Formula, Space group, System, Method, Remark, Result, expt.
P₂Se₅, P2₁/c, -, vdW-DF-cx, -, E_f 0.02 eV atom⁻¹, -
o-Ni₄B₃, -, -, vdW-DF3-opt2, -, a-axis lattice constant 11.906 Å; b 2.991 Å; c 6.549 Å, "a = 11.954, b = 2.982, c = 6.568 Å (diffraction, on the paper's own axes)"
hexagonal CuSe, -, -, optB88-vdW, -, E_f -0.13 eV atom⁻¹, "formation enthalpy -39.5 kJ/mol (α, 298.15 K, direct synthesis calorimetry)"
Zn₂GeO₄, R3̄, -, RPBE, -, volume 14.3 A^3/atom, volume 13.41 Å³/atom (diffraction)
rock-salt MgO, -, -, B3LYP, -, calculated band-gap energy 6.91 eV, band gap 7.77 eV (reflectance)
B2 LuIr, Pm-3m, -, optB88-vdW, -, spin contribution to the Ir magnetic moment 0.00 μ_B, -
tetragonal Mo₅Si₃, -, -, DFT-HSE06, -, a-axis lattice constant 9.604 Å; c 4.865 Å, "a = 9.643, c = 4.91 Å (D8m)"
2H-SnS2, P-3m1, -, "r2SCAN+D3, under hydrostatic pressure", -, B0 25 GPa, "bulk modulus 29 GPa (berndtite, single crystal, linear P-V fit to 5 GPa, static compression)"
AsI₃, R3̄, -, "r2SCAN, corrected for spin-orbit coupling", -, E_f -0.20 eV atom⁻¹, "formation enthalpy -58.2 kJ/mol (D0_5, trigonal, 298 K)"
monoclinic Ga₂Se₃, -, -, vdW-DF3-opt2, -, a-axis lattice constant 6.703 Å; b 11.703 Å; c 6.698 Å; β angle 108.90 deg, "a = 6.66 Å (diffraction structure determination, on the paper's own axes)"
VCo3, P63/mmc, -, LAK, -, volume 12.3 A^3/atom, VCo3 (P6/mmm): volume 11.21 Å³/atom (diffraction)
TlSe-type TlInSe₂, -, -, optB86b-vdW, -, calculated band-gap energy 0.60 eV, band gap 1.1 eV
K₂O₂, Cmce, -, HSE06+D3, -, volume 18.0 A^3/atom, volume 19.10 Å³/atom (diffraction)
Heusler Mn₂VAl, Fm3̄m, -, B3LYP, -, net magnetic moment μ 1.16 μ_B/atom, saturation moment per atom 0.455 μB (L2_1)
2H-WSe2, P63/mmc, -, PBE0, -, highest Γ-point phonon frequency including LO-TO splitting 321 cm^-1, -
Cu2Sb, P4/nmm, -, PBE0, -, E_f -0.05 eV atom⁻¹, "formation enthalpy -2.74 kcal/mol, or -0.0396 eV/atom (298 K)"
UB₄, P4/mbm, -, BLYP, -, spin contribution to the U magnetic moment 1.23 μ_B, -
DyNiSb, F-43m, -, revPBE, -, volume 21.8 A^3/atom, volume 20.92 Å³/atom (diffraction)
TiS3, P21/m, -, r2SCAN+D4, -, a-axis lattice constant 5.001 Å; b 3.404 Å; c 8.863 Å; β angle 97.36 deg, "a = 4.948, b = 3.379, c = 8.748 Å (single crystal, single-crystal X-ray diffraction, on the paper's own axes)"
β-Ti3Au, Pm-3n, -, rev-vdW-DF2, -, net magnetic moment μ 0.00 μ_B/atom, -
Th3P4-type La₃S₄, -, -, vdW-DF3-opt2, -, B0 83 GPa, bulk modulus 71.3 GPa (experimental value quoted in Table 1)
CdCr₂S₄ thiospinel, -, structure relaxed with r2SCAN+rVV10, DFT-HSE06, "on the structure from r²SCAN+rVV10, of the electrons alone, at long wavelengths", refractive index (RI) 2.71; birefringence 0.000, "refractive index 2.97 (spinel, at 1500 nm, 298 K, ellipsometry)"
A15 V₃Si, Pm3̄n, -, revTPSS, -, net magnetic moment μ 0.04 μ_B/atom, -
ZnAs, Pbca, -, optB88-vdW, -, E_f -0.14 eV atom⁻¹, -